We ran revPBE on the Co-Ni-Al compound Co2NiAl [I4/mmm] and found that its total magnetic moment per atom is 0.76 μ_B/atom. We ran B3LYP on PbNdZnTaO6 [F-43m] (at 20 GPa) and found that its total magnetic moment per atom is 0.30 μ_B/atom. When Fe7Co5Ni2 [P2/m] (+2% biaxial strain in the (001) plane) is calculated with DFT-PBEsol, the total magnetic moment per atom is 2.05 μ_B/atom. When Ba3Mn2O8 (barium manganese oxide) [R-3m] is calculated with PBEsol+U, the total magnetic moment per atom is 0.31 μ_B/atom. When AgCrS2 (silver chromium sulfide) [R3m] (-2% biaxial strain in the (0001) plane) is calculated with PBE+U, the total magnetic moment per atom is 0.75 μ_B/atom. When Cu2FeO3 (copper iron oxide) [Pc] is calculated with PBE+U, the total magnetic moment per atom is 0.08 μ_B/atom. When the Cu-Co-Pt-Ni compound CuCoPtNi [Pmmm] (-1.5% biaxial strain in the (100) plane) is calculated with DFT (LDA), the total magnetic moment per atom is 0.60 μ_B/atom. When the Co-Cu-Pt compound Co3Cu4Pt [P3m1] (+2.4% biaxial strain in the (0001) plane) is calculated with WC, the total magnetic moment per atom is 0.62 μ_B/atom. When CdI2-type FeBr2 [P-3m1] is calculated with LDA (VWN), the total magnetic moment per atom is 0.00 μ_B/atom. Measurements on it find a saturation moment per atom of 1.416 μB (in a saturating field, 4.2 K, magnetization above the metamagnetic transition at 3.15 T). We ran DFT (LDA) on NbW2ReS8 [P3m1] (remark: doubtful) and found that its total magnetic moment per atom is 0.00 μ_B/atom. We ran DFT-PBE on MgNiO2 (magnesium nickel oxide) [C2/m] (+0.75% biaxial strain in the (001) plane) (remark: doubtful) and found that its total magnetic moment per atom is 0.17 μ_B/atom. We ran DFT-PBEsol on FeCoCdPb [P4mm] and found that its total magnetic moment per atom is 0.86 μ_B/atom. When CrN (chromium nitride) [I4/mmm] (+1.5% shear strain between [110] and [001]) is calculated with DFT-r2SCAN, the total magnetic moment per atom is 0.00 μ_B/atom. When CrReCo2P2 (chromium rhenium cobalt phosphide) [Pmn21] is calculated with DFT (LDA), the total magnetic moment per atom is 0.35 μ_B/atom. We ran DFT-PBE on the Ca-Ni-Hg compound CaNiHg [Pnma] and found that its total magnetic moment per atom is 0.00 μ_B/atom. We ran DFT-PBEsol on TiWCo4 [F-43m] and found that its total magnetic moment per atom is 0.28 μ_B/atom. When the Cu-Co compound Cu5Co3 [P-6m2] is calculated with DFT-PBEsol, the total magnetic moment per atom is 0.62 μ_B/atom. We ran DFT-PBE on CaCo2Si3 (calcium cobalt silicide) [P6/mmm] and found that its total magnetic moment per atom is 0.00 μ_B/atom. When the V-Pb compound VPb2 [P6222] is calculated with DFT-PBEsol, the total magnetic moment per atom is 0.42 μ_B/atom. We ran DFT-r2SCAN on Li2Mn5Si4O14 [P1] and found that its total magnetic moment per atom is 0.20 μ_B/atom. When the Ir-Pt-Co-Cu compound IrPtCo2Cu2 [P3m1] (+1.5% uniaxial strain along [0001], other dimensions held) is calculated with DFT (LDA), the total magnetic moment per atom is 0.61 μ_B/atom. When Ba2PrSbO6 [Fm-3m] (+2.4% biaxial strain in the (110) plane, other dimensions held) is calculated with DFT-PBEsol, the total magnetic moment per atom is 0.20 μ_B/atom. We ran PBE+U on Cs4CuVF8 [I4/mcm] and found that its total magnetic moment per atom is 0.27 μ_B/atom. We ran DFT-r2SCAN on Na2CdFeF7 (sodium cadmium iron fluoride) [Imma] and found that its total magnetic moment per atom is 0.00 μ_B/atom.